Calculated properties

Sc5InN6 in P2/m, +2% uniaxial deformation along [010], cell otherwise fixed by DFT (r2SCAN) (remark: without LO-TO splitting) -> highest-frequency Γ mode without LO–TO splitting 638 cm⁻¹
In2Ga3P5 in R3m by GFN1-xTB (tight binding) (remark: without LO-TO splitting) -> highest-frequency Γ mode without LO–TO splitting 377 cm⁻¹
Zn3In in Pm-3m by DFT (LDA) (remark: without LO-TO splitting) -> highest-frequency Γ mode without LO–TO splitting 190 cm⁻¹
paraelectric CDP, -1.5% uniaxial deformation along [001] by DFT (r2SCAN) (remark: without LO-TO splitting) -> highest-frequency Γ mode without LO–TO splitting 2951 cm⁻¹; vs experiment: unstrained CsH2PO4 (P21): highest zone-centre phonon = 2680 cm⁻¹ (80 K, Raman)
TaRu11 in R32 by PET-MAD-S 1.6 (machine-learned potential) (remark: without LO-TO splitting) -> highest-frequency Γ mode without LO–TO splitting 233 cm⁻¹
HfO2 in P42/nmc, -1% biaxial strain in the (001) plane by DFT (PBEsol) (remark: without LO-TO splitting) -> highest-frequency Γ mode without LO–TO splitting 696 cm⁻¹; vs experiment: unstrained HfO2 (P21/c): highest zone-centre phonon = 773 cm⁻¹ (Raman scattering)
NiAl2 in P-3m1, -2.4% uniaxial strain along [0001] by DFT (PBEsol) (remark: without LO-TO splitting) -> highest-frequency Γ mode without LO–TO splitting 384 cm⁻¹
Al2SeS, 2D sheet by revPBE (remark: without LO-TO splitting) -> highest-frequency Γ mode without LO–TO splitting 461 cm⁻¹
Pb2HgSeTe2 in P3m1 by SevenNet-0 (machine-learned potential) (remark: without LO-TO splitting) -> highest-frequency Γ mode without LO–TO splitting 133 cm⁻¹
In2AlP3 in I-4m2, in the In2AlAs3 lattice by PET-OMat-S (machine-learned potential) (remark: without LO-TO splitting) -> highest-frequency Γ mode without LO–TO splitting 354 cm⁻¹
cesium hexaiodostannate double perovskite, -1% isotropic strain within the (110) plane by PBE+D3 (remark: without LO-TO splitting) -> highest-frequency Γ mode without LO–TO splitting 146 cm⁻¹
Zr3Ge3N8 in R-3m by PET-OMat-S (machine-learned potential) (remark: without LO-TO splitting) -> highest-frequency Γ mode without LO–TO splitting 805 cm⁻¹
rock-salt CsBr in Fm-3m by DFT (r2SCAN) (remark: without LO-TO splitting) -> highest-frequency Γ mode without LO–TO splitting 75 cm⁻¹; vs experiment: CsBr (Pm-3m): highest zone-centre phonon = 76.39 cm⁻¹ (measured phonon dispersion)
LiNiAl2 in Fm-3m by WC (remark: without LO-TO splitting) -> highest-frequency Γ mode without LO–TO splitting 484 cm⁻¹
KSr2AsCl2 in P-6m2 by DFT (PBEsol) (remark: without LO-TO splitting) -> highest-frequency Γ mode without LO–TO splitting 197 cm⁻¹
Al3PAsSb in Cm, +3% isotropic strain within the (001) plane by DFT (PBEsol) (remark: without LO-TO splitting) -> highest-frequency Γ mode without LO–TO splitting 394 cm⁻¹